Calculated properties

| crystal | symmetry | case | lab value | theory | remark | result |
|---|---|---|---|---|---|---|
| orthorhombic Hf₃Ga₅ | Pmmm, #47 | - | - | HSE06 hybrid DFT | - | min. optical phonon freq. at Γ (imag. as negative) 87.77 cm^-1 |
| palmierite-type barium orthovanadate | - | uniaxially strained by +1.5% along [1-100] | unstrained Ba3V2O8 (R-3m): band gap = 3.8 eV (powder, diffuse reflectance) | HSE06 hybrid DFT | - | computed Eg 5.36 eV |
| orthorhombic ordered In₀.₅Al₀.₅Bi | Pmmn, #59 | same cell size and shape as InAlSb₂ | - | DFT (PBEsol) | without LO-TO splitting | maximum zone-center phonon frequency (no LO-TO splitting) 245 cm^-1 |
| triclinic GaPOS₃ | P1, #1 | - | - | DFT-LDA | doubtful | orientationally averaged effective hole mass (harmonic average) 1.438 mₑ |
| orthorhombic ordered Ba₂Sb₀.₂₅As₀.₇₅ | Amm2, #38 | - | - | WC | - | near-Fermi-level density of states (DOS, window half-width ≈ 0.4 eV) 0.594 states/eV per atom |
| orthorhombic BaSrCaF₆ | Imm2, #44 | - | - | r2SCAN meta-GGA | - | average electron effective mass 0.54 mₑ |
| monoclinic LiAuP₂ | C2/m, #12 | - | - | SevenNet-0 (machine-learned potential) | - | min. optical phonon freq. at Γ (imag. as negative) 80.28 cm^-1 |
| K2CaIBr3 | Cm | - | - | DFT (PBEsol) | - | min. optical phonon freq. at Γ (imag. as negative) 40.39 cm^-1; mean high-frequency relative permittivity 3.157; direction-averaged n(0) 1.777 |